Simulation summary

MgIn₂P₂ (space group #166) by DFT (r2SCAN) → density of states within about 0.2 eV of the Fermi level 0.049 states/eV per atom
Mg₂CdZn₂O₅ (space group #166), +1.5% strain applied along the [11̄00] axis by hybrid DFT (HSE06) → calculated smallest direct gap 3.121 eV
Ir₂InGa (space group #123) by DFT (LDA) → formation energy -0.22 eV/atom
Ba₂YAg₅S₆ (space group #12), +1% (010) biaxial strain, out-of-plane dimension fixed by DFT-PBEsol → static dielectric constant 16.1
SrMnRhP₂ (space group #119) by PBEsol+DMFT → largest lasting moment of a d shell in the paramagnet 0.476 μB, largest instantaneous moment of a d shell 2.018 μB, mass enhancement of the quasiparticles 1.399
CoMn₃Ni₄ (space group #123), +2.4% strain along [110], no Poisson relaxation by DFT (LDA) (remark: not the ground state) → magnetic moment 0.92 μB/atom
NiCr2SnO6 (space group R3) by DFT (r2SCAN) → lowest optical phonon at the zone centre (negative if imaginary) 185.6 cm⁻¹
BaAlSnH (space group P3m1), on the lattice of SrAlSnH by DSH → calculated smallest direct gap 1.612 eV
MgO (space group #136) by DFT (LDA) → volume 12.0 Å³/atom [measured: MgO (Fm-3m): volume 9.34 Å³/atom (diffraction)]
FePd (space group #141), biaxially strained by -0.5% in the (001) plane by MEAM (force field) (remark: without LO-TO splitting) → highest zone-center phonon 207 cm-1
YOs₂GeAs (space group #107) by DFT (r2SCAN) → volume 17.7 Å³/atom
Hf2ZrSnSe8 (space group P3m1) by HSE06+D3(BJ) → calculated band gap 1.06 eV
ZnNS₃ (space group #12) by rVV10 → lowest optical phonon at the zone centre (negative if imaginary) -62.78 cm⁻¹
In₂Ga₂AlSb₅ (space group #119) by rVV10 (remark: doubtful: it includes the strain energy of another functional's geometry) → formation energy -0.10 eV/atom
MgNa₂SnSSe₃ (space group #8) by hybrid DFT (HSE06) (remark: doubtful) → hole mass (harmonic mean over directions) 1.106 m_e
HfSc₃Ta₄Ga₄ (space group #107), -3% strain applied along the [100] axis by DFT (r2SCAN) (remark: doubtful) → energy relative to the unstrained cell 15.09 meV/atom